DFT results

Task: estimate the hybrid DFT (HSE06) result for MgHfAu4Zn2 in P4/mmm, No. 123.
Answer: calculated band gap 0.00 eV

Task: estimate the r2SCAN-L result for Co2ZrGe2 in I4/mmm, No. 139.
Answer: calculated band gap 0.00 eV

Task: estimate the hybrid DFT (HSE06) result for BaZrCu in P4/nmm (on the lattice of BaZrPt).
Answer: calculated band gap 0.00 eV

Q: What does DSH give for ordered ZnS0.2Te0.8 in Imm2, No. 44?
A: The calculated band gap is 2.25 eV.

Task: estimate the TASK result for N in P6_3/mmc, No. 194.
Answer: calculated band gap 8.37 eV
Measurements on N2 (Pa-3) find an optical gap of 8.5 eV (film, 6 K, VUV absorption).

Q: What does SOGGA give for TaIrAl in I4mm, No. 107?
A: The calculated band gap is 0.00 eV.

Q: What does r2SCAN+SOC give for TiNbGe2Si2 in F222, No. 22?
A: The calculated band gap is 0.00 eV.

Task: estimate the hybrid DFT (HSE06) result for BaSnSSe in Pmm2 (on the lattice of SrSnSSe).
Answer: calculated band gap 0.42 eV

Q: What does hybrid DFT (HSE06) give for Y2Co3RuP4 in C222, No. 21?
A: The calculated band gap is 0.00 eV.

Q: What does hybrid DFT (HSE06) give for Ga2ScAsS3 in Cm?
A: The calculated band gap is 1.80 eV.

Task: estimate the rVV10 result for CGa4Cl6O in R3m.
Answer: calculated band gap 2.32 eV

Q: What does QSGW give for Ag3SiF7 in Cm, No. 8?
A: The calculated band gap is 5.35 eV.

Q: What does evGW@r2SCAN give for tetradymite-type Bi2Te2Se (-3% uniaxial strain along [1-100])?
A: The calculated band gap is 0.76 eV.
Experiment gives unstrained Bi2Te2Se (kawazulite, rhombohedral tetradymite-type, R-3m) a band gap of 0.3 eV (single crystal, 295 K, infrared reflectance with Kramers-Kronig analysis).

Q: What does hybrid DFT (HSE06) give for AuPd2Zn in I4/mmm, No. 139?
A: The calculated band gap is 0.00 eV.

Q: What does hybrid DFT (HSE06) give for Mg2B in R-3m, No. 166?
A: The calculated band gap is 0.00 eV.

Task: estimate the HSE12 result for AgCo2BO4 in I-42m, No. 121 (remark: not the ground state).
Answer: calculated band gap 2.74 eV

Q: What does DFT (r2SCAN) give for Y2Sc2CSb2 in I4/mmm, No. 139?
A: The calculated band gap is 0.00 eV.

Task: estimate the hybrid DFT (HSE06) result for ZrRuFeSn in F-43m.
Answer: calculated band gap 1.27 eV

Task: estimate the DFT (r2SCAN) result for SnMo3Se8 in R-3, No. 148.
Answer: calculated band gap 0.00 eV

Task: estimate the DFT (PBEsol) result for VSi in Pnma, No. 62.
Answer: calculated band gap 0.00 eV

Task: estimate the DFT (r2SCAN) result for ordered In0.5Al0.25Ga0.25S in I-42m, No. 121.
Answer: calculated band gap 0.00 eV

Task: estimate the AM05+U result for NiZrF6 in Fm-3m, No. 225 (-1.5% biaxial strain in the (001) plane).
Answer: calculated band gap 4.86 eV

Task: estimate the DFT (r2SCAN) result for Ru5Ge in P-3m1, No. 164 (on the lattice of Fe5Ge).
Answer: calculated band gap 0.00 eV

Q: What does evGW0@r2SCAN give for Sn2O3 in C2/m (-2% biaxial strain in the (001) plane)?
A: The calculated band gap is 2.45 eV.